Benchmark for Ba2Sc2(B2O5)(BO3)2 (C2/c)

Volume. Calculations give 12.33 Å³/atom with DFT (r2SCAN). In the lab it is 12.30 Å³/atom (diffraction).